Within LAK, a neutral Sn vacancy (VSn) in ordered Sn$_{0.2}$Si$_{0.8}$ (I$\bar{4}$m2) (Sn-rich limit, 30-atom supercell) (remark: doubtful: it includes the strain energy of another functional's geometry) is found to have a defect formation energy of 2.52 eV.
an ordered Ti$_2$Ge$_{0.5}$Si$_{0.5}$(101) slab (P4/mcc) (3.9 Å slab) was studied in DFT-HSE06 (remark: doubtful: it includes the strain energy of another functional's geometry), where its surface energy equals 2.14 J/m2.
a Rb$_2$SiH$_5$F(100) slab (I4mm) (5.7 Å slab) was studied in HLE17, where its conduction band minimum below the vacuum level equals 1.74 eV.
HfTiPt$_9$In (I4/mmm) was studied in PET-OMAD-S (machine-learned potential), where its formation enthalpy equals -0.81 eV/atom.
Lu substituting for Sc in ScIrRh6 (Fm-3m) (1 in 4) was studied in HSE12, where its average DOS within approximately ±0.4 eV of the Fermi level equals 0.541 states/eV per atom.
A 2D slab of VSn$_2$Se$_6$ (R$\bar{3}$) (layer number N = 1) was studied in r2SCAN+D3(BJ) (remark: not the ground state; doubtful), where its average nearest-neighbor distance ⟨d$_{NN}$⟩ equals 2.555 Å, its thickness d from the bottommost to the topmost atom equals 3.021 Å and its lattice parameter along the a axis equals 6.505 Å.
When Ba2La2CoTe2O12 (R-3) is measured, a = 5.693 Å (295 K, powder X-ray diffraction). Ba$_2$La$_2$CoTe$_2$O$_{12}$ (R$\bar{3}$) was studied in DFT-HSE06, where its lattice parameter along the a axis equals 5.712 Å, its cell parameter along the c axis equals 27.76 Å, its D$_{calc}$ equals 6.724 g/cc, its average nearest-neighbor distance ⟨d$_{NN}$⟩ equals 2.069 Å and its Ba–neighbour distance averaged over the 6 closest atoms equals 2.750 Å.
Sc$_2$Cu$_2$Sn (Cmmm) was studied in DFT (LDA), where its average DOS within approximately ±0.2 eV of the Fermi level equals 0.796 states/eV per atom.
W$_2$C$_3$ (Imm2) was studied in DFT-PBEsol, where its average DOS within approximately ±0.4 eV of the Fermi level equals 0.339 states/eV per atom.
a FrLiPo(100) slab (P4/nmm) (15.4 Å slab) was studied in DFT-PBEsol, where its conduction band minimum below the vacuum level equals 2.49 eV.
Within PET-OMat-S (machine-learned potential), Al substituting for In in La3RhIn3Si2 (P31m) (1 in 9) is found to have a substitution energy E$_{sub}$ of -0.11 eV.
Within DFT-HSE06, a neutral Rh vacancy (VRh) in RhCo$_2$Al$_3$ (P4/mmm) (24-atom supercell, referenced to the pure elements) (remark: doubtful: it includes the strain energy of another functional's geometry) is found to have a defect formation energy of 2.82 eV.
HgBiAs (P3m1) was studied in MS-B86bl, where its average DOS within approximately ±0.2 eV of the Fermi level equals 0.252 states/eV per atom and its mean Fermi velocity ⟨v$_F$⟩ equals 7.107 10⁵ m/s.
A neutral Te-on-Se antisite defect (TeSe) in Sc$_6$PTe$_3$Se$_2$ (C2/m) (36-atom supercell, referenced to the pure elements) was studied in MACE-MPA-0 (machine-learned potential), where its defect formation energy equals 1.11 eV.
In experiments on bulk AsP (alloy, Cmce), the band gap is 0.23 eV (FTIR absorption). A sheet of AsP (P21/m) (4 layers) was studied in r2SCAN+D3(BJ), where its calculated E$_{gap}$ equals 0.49 eV.
Zr$_2$GaSeS$_3$ (C2/m) was studied in PET-OMat-S (machine-learned potential), where its shear modulus (VRH average) equals 20.37 GPa, its Young's modulus (Voigt–Reuss–Hill average) equals 51.04 GPa, its ω$_{max}$(Γ) of the simulation cell equals 318.6 cm-1, its E$_{mix}$ (ref. Zr$_2$GaSe$_4$ and Zr$_2$GaS$_4$, both P2/m) equals 2.446 meV/atom, its ν$_H$ equals 0.253 and its polycrystalline longitudinal elastic wave velocity v$_l$ equals 3.869 km/s.
Mo replacing Sc (MoSc) in Sc$_2$SbTe (R$\bar{3}$m) (1-in-14 replacement) was studied in optB86b-vdW, where its average DOS within approximately ±0.4 eV of the Fermi level equals 0.575 states/eV per atom.
Within TM, Ir$_3$Pt (P4/mmm) is found to have an average DOS within approximately ±0.4 eV of the Fermi level of 1.071 states/eV per atom.
AuCu$_5$Sn$_6$ (P$\bar{3}$1m) was studied in DFT-r2SCAN, where its lattice parameter along the a axis equals 7.235 Å, its cell parameter along the c axis equals 5.122 Å, its D$_{calc}$ equals 8.774 g/cc, its average nearest-neighbor distance ⟨d$_{NN}$⟩ equals 2.621 Å and its minimum nearest-neighbour distance equals 2.561 Å.
Pt substituting for Co in Fe5CoSi2 (P-4m2) (1 in 4) was studied in DFT-r2SCAN, where its average DOS within approximately ±0.4 eV of the Fermi level equals 0.562 states/eV per atom, its degree of spin polarisation around E$_F$ equals -29.17 %, its total spin moment m$_s$ of the cell equals 49.11 μB and its highest spin moment of any atom equals 2.777 μB.
Ge substituting for Al in Sr4Al6O12S (I-43m) (1 in 12) was studied in DFT-r2SCAN, where its calculated maximum gap around the Fermi energy equals 3.469 eV and its calculated HOMO-LUMO energy gap ΔE$_{HL}$ equals 0.000 eV.
Within DFT-HSE06, Ba4Cd2As3P (Cm) is found to have an E$_{mix}$ (ref. Ba$_2$CdAs$_2$ and Ba$_2$CdP$_2$, both Ibam) of 1.271 meV/atom.
A neutral P vacancy in YbP (Fm-3m) (32-atom cell) was studied in DFT-HSE06, where its average DOS within approximately ±0.4 eV of the Fermi level equals 1.060 states/eV per atom.
A 2D slab of CoTeI (Pmmn) (3L) was studied in DFT (LDA), where its average DOS within approximately ±0.2 eV of the Fermi level equals 0.511 states/eV per atom.